DFT results

When Zr2HfCN2 (space group P3m1) is calculated with TPSS, the density of states within about 0.2 eV of the Fermi level is 0.279 states/eV per atom.
When polar orthorhombic ZrO2 ((001) biaxial strain, ε = -0.5%) is calculated with DFT (LDA), the hole mass (harmonic mean over directions) is 1.957 m_e.
We ran rev-vdW-DF2 on CdSn2CuO4 (space group P4mm) (at 1 GPa) and found that its volume is 16 Å³ per atom.
We ran DFT-PBEsol on InGa2AlSe6 (space group R3) (remark: doubtful) and found that its density of states within about 0.2 eV of the Fermi level is 0.012 states/eV per atom.
We ran GFN1-xTB (tight binding) on WZ InP (+1.2% [0001] uniaxial strain) and found that its energy relative to the unstrained cell is 1.157 meV/atom and its uniaxial stress, positive in tension is 1.209 GPa.
We ran DFT-PBE on CdZn3SeTe3 (space group P3m1) (at 4.5 GPa) and found that its volume is 27 Å³ per atom.
When LuNbO4 (space group P2/c) is calculated with HSE06@PBE, the calculated smallest direct gap is 5.698 eV.
When alpha-Si3N4 ((11-20) biaxial strain, ε = +1.6%) is calculated with HSE06@PBE, the calculated band gap is 6.1 eV. Experimentally, unstrained Si3N4 (P31c) has an optical gap of 5.6 eV (powder, diffuse reflectance edge).